Q: What does LDA+U give for Fe7Sn7F34 (space group C2/m) (remark: not the ground state)?
A: The net magnetic moment μ is 0.7 μ_B/atom.

Q: What does PET-OMAD-S (machine-learned potential) give for Sr4Mg4SnSb3 (space group Pm)?
A: The E_form is -0.7 eV/atom.

Q: What does PET-OMat-S (machine-learned potential) give for MnNiS2 (space group R-3m)?
A: The compression modulus is 96 GPa.

Task: estimate the HSE06 result for TlGaO2 (space group Ima2).
Answer: calculated band-gap energy 3.4 eV

Task: estimate the PBEsol result for Fe13Ga3 (space group Amm2) (at 2.5 GPa).
Answer: average volume per atom 11 Å³ per atom

Task: estimate the LDA result for carbon dioxide (space group Pbcn) (at 1.5 GPa).
Answer: average volume per atom 12 Å³ per atom
In the lab, CO2 (Pa-3) at ambient pressure shows a volume of 14.82 Å³/atom (150 K, diffraction).

Task: estimate the GFN1-xTB (tight binding) result for In2AsP (space group Pmn2_1).
Answer: average volume per atom 27 Å³ per atom

Q: What does LDA give for Ti2Ni4CdGa (space group P4/mmm) (on the lattice of Ti2Ni4InGa)?
A: The near-Fermi-level density of states (DOS, window half-width ≈ 0.2 eV) is 1.081 states/eV per atom.